First-principles data

tetragonal InYN₂ [P4/mmm, tetragonal], neutral antisite In on the Y sublattice (In_{Y}), calculated in a cell of 32 atoms; DFT-PBE; density of states within about 0.4 eV of the Fermi level 0.053 states/eV per atom
Mg2TiGeO6 [R3], Ga substituting for Ge, 1 in 4; DFT-PBEsol (remark: doubtful: the moment doesn't fit the electron count, so bands are partly filled on this k-mesh); net spin moment of the cell 0.881 μB; largest spin moment on one atom 0.075 μB
Ge2Si [P3m1], neutral Si vacancy (next to 4 Ge), 36-atom cell; DFT-PBE; theoretical gap between filled and empty levels 0.000 eV
WMo3S4Te4 [P3m1], Se substituting for S (site 3 of 4), 1 in 16; DFT (r2SCAN) (remark: doubtful: it includes the strain energy of another functional's geometry); substitution energy 0.21 eV
zincblende TaC; DFT-PBE; lattice constant a 4.834 Å
orthorhombic VTa₂C₃(001) [Immm, orthorhombic], 18.3 Å thick film; DFT (LDA); work function 4.36 eV
CoCuSn2 [P-3m1], (10-10) surface, 10.3 Å film; DFT (r2SCAN); theoretical band gap 0.00 eV
orthorhombic NbTi₂N₃(001) [Immm, orthorhombic], 4.6 Å thick film; DFT-PBE; surface energy 2.54 J/m²
rhombohedral B₂NP [R3m, rhombohedral]; DFT-PBE; theoretical smallest direct gap 1.351 eV
rhombohedral YRbS₂(11-20) [R-3m, rhombohedral], 4.1 Å thick film; DFT-PBE; surface energy 0.41 J/m²
cassiterite (SnO₂), (110) surface plane, 10.1 Å thick film; DFT (r2SCAN); ionization potential 7.56 eV [experimental value: SnO2 (P42/mnm): ionisation energy 7.9 eV]
orthorhombic Li₄Mg₂SiSn [Cmm2, orthorhombic], neutral vacancy on the Si sublattice (V_{Si}), 32-atom supercell, referenced to the pure elements; LAK (remark: doubtful: it includes the strain energy of another functional's geometry); formation energy 1.75 eV
trigonal ZnMgO₂ [P3m1, trigonal]; MACE-MPA-0 (machine-learned potential); bulk modulus 126 GPa
orthorhombic PtSi(100) [Pnma, orthorhombic], 5.6 Å thick film; rev-vdW-DF2 (remark: doubtful: it includes the strain energy of another functional's geometry); surface energy 1.76 J/m²
trigonal PtK₂C₂(11-20) [P-3m1, trigonal], 10.2 Å thick film; DFT-PBEsol; ionization potential 2.40 eV
orthorhombic Mg₃SSeTe [Imm2, orthorhombic], substitutional Br impurity at the S site (Br_{S}), 1 in every 5 substituted; revTPSS; theoretical widest gap near the Fermi level 2.030 eV; theoretical gap between filled and empty levels 0.000 eV
Sr4MgZnN4 [Cmmm], (100) surface, 8.1 Å film; DFT-PBEsol; theoretical band gap 0.20 eV
rhombohedral NbTaLiNaO₆ [R3, rhombohedral]; DFT-PBE; static dielectric constant 45.9
orthorhombic Ti₂SiSn(100) [Pmn2₁, orthorhombic], 3.8 Å thick film; DFT-PBE; surface energy 1.26 J/m²
tetragonal NiFe₂Mn [P4mm, tetragonal]; DFT (r2SCAN); lattice constant a 2.857 Å; lattice constant c 5.905 Å; density 7.762 g/cm³; mean distance to the nearest neighbour 2.477 Å; mean distance from Ni to its 8 nearest neighbours 2.504 Å
monoclinic GaAlIn₆Te₇S [Cm, monoclinic]; MACE-MPA-0 (machine-learned potential); volume 33.0 Å³ per atom
zincospiroffite (Zn₂Te₃O₈), (001) surface plane, 17.3 Å thick film; HSE06@PBE; theoretical band gap 4.82 eV [experimental value: bulk Zn2Te3O8 (C2/c): band gap 3.75 eV (single crystal, optical absorption)]
triclinic Cs₄H₄Se₃SO₁₆ [P1, triclinic]; DFT-PBEsol; mean electron effective mass 0.75 electron masses
rhombohedral Bi₄Te₃Se₃ [R-3m, rhombohedral]; GFN1-xTB (tight binding); bulk modulus 41 GPa